DFT results

Crystal, Space group, Theory, Remark, Result, lab value
zinc-blende AlSb, -, PBE+D3(BJ), -, average volume per atom 29.2 Å3/atom, volume = 28.86 Å³/atom (diffraction)
Sr3CdF8, #221, PBE, without LO-TO splitting, highest phonon wavenumber at q = 0 (without LO–TO splitting) 349 cm^-1, -